| compound | symmetry | case | functional | remark | result | observed |
|---|---|---|---|---|---|---|
| FeSi-type RuSi | - | biaxially strained by +1% in the (001) plane | PBEsol | without LO-TO splitting | highest optical phonon frequency at Γ 444 cm^-1 | - |
| LaYSc$_2$O$_6$ | P4/mmm, #123 | - | MACE-MPA-0 (machine-learned potential) | - | ΔH$_f$ -3.3 eV/atom | - |
| TaSi$_2$ | I4/mmm, #139 | fixed ZrSi$_2$ cell | PET-OMAD-S (machine-learned potential) | without LO-TO splitting | highest optical phonon frequency at Γ 260 cm^-1 | - |
| hafnium niobium oxide HfNbO4 | No. 115 | - | LAK | - | calculated energy gap 0.0 eV | - |
| Sn$_4$Ge$_4$Te$_9$S$_3$ | P1, #1 | uniaxial strain ε = -1.5% along [100] | LDA | - | calculated energy gap 0.2 eV | - |
| InB2N3 | Cm | +3% shear strain between [100] and [010] | PBE | - | average nearest-neighbor distance 1.568 angstrom; shortest center-to-vertex distance in the B coordination polyhedron 1.443 angstrom; longest center-to-vertex distance in the B coordination polyhedron 1.527 angstrom | - |
| LiInTe$_2$ | I4/mcm, #140 | - | PBE | - | conduction-band effective mass 0.22 m_e | - |
| anti-ReO3 Cu$_3$N | - | uniaxial [001] strain of -3.6%, laterally clamped | AM05 | - | strain energy per atom 17.22 meV/atom; uniaxial normal stress (compression negative) -12.13 GPa | - |
| In$_3$Ga$_3$N$_4$Sb$_2$ | Cm, #8 | - | PBEsol | - | ΔH$_f$ 0.0 eV/atom | - |
| Cs$_2$PtC$_2$ | P$\bar{3}$m1, #164 | - | r2SCAN+rVV10 | - | ΔH$_f$ -0.2 eV/atom | - |
| ZnHgS$_2$ | P$\bar{4}$m2, #115 | uniaxial [100] strain of +1.5%, laterally clamped | HSE06 | - | calculated energy gap 1.6 eV | - |
| ScCu$_3$S$_3$ | R$\bar{3}$, #148 | - | r2SCAN | doubtful: it includes the strain energy of another functional's geometry | ΔH$_f$ -1.0 eV/atom | - |
| Ir | - | pressure: 10 GPa | r2SCAN | - | atomic volume 14 Å³/atom | Ir (Fm-3m) at ambient pressure: volume = 14.15 Å³/atom (diffraction) |
| Sr$_3$ZrRuO$_7$ | I4mm, #107 | - | SevenNet-l3i5 (machine-learned potential) | - | B$_0$ 134 GPa | - |
| SiGe | P6$_3$/mmc, #194 | - | rVV10 | - | DOS near E$_F$ (about ±0.2 eV) 0.372 states/eV per atom | - |
| TaN | P6$_3$/mmc, #194 | - | PBE | - | DOS near E$_F$ (about ±0.2 eV) 0.268 states/eV per atom; ⟨v$_F$⟩ 4.738 10⁵ m/s; relative energy vs. the P$\bar{6}$2m polymorph 245.6 meV/atom | - |
| Li$_2$AgAl$_3$O$_6$ | C2/m, #12 | biaxially strained by -2.4% in the (001) plane, cell otherwise fixed | PBE+D3(BJ) | doubtful | hole effective mass (harmonic mean over directions) 4.618 m_e | - |
| ZrCuPb2 | P4/nmm | +3.6% biaxial strain in the (001) plane | PBEsol | doubtful | strain energy per atom 20.25 meV/atom | - |
| MnFePd$_6$ | P4/mmm, #123 | - | PBEsol | - | DOS near E$_F$ (about ±0.2 eV) 0.760 states/eV per atom; spin polarization near E$_F$ -10.75 %; maximum local spin moment 3.844 Bohr magnetons | - |
| Hg$_2$SeS | P$\bar{4}$m2, #115 | - | PBE | - | calculated energy gap 0.0 eV | - |
| CSi$_3$ | Pmn2$_1$, #31 | - | PBE | - | atomic volume 15 Å³/atom | - |
| PdGe | P63/mmc | - | r2SCAN | - | atomic volume 17 Å³/atom | PdGe (Pnma): volume = 15.75 Å³/atom (diffraction) |
| GeCSi$_6$ | Pm, #6 | biaxially strained by -1.5% in the (001) plane | PBE | - | calculated energy gap 0.0 eV | - |
| In$_4$Ga$_2$PAs$_5$ | C2, #5 | biaxially strained by +0.75% in the (001) plane | PBE | - | strain energy per atom 0.748 meV/atom; half-trace of the in-plane stress tensor (compression negative) 0.583 GPa | - |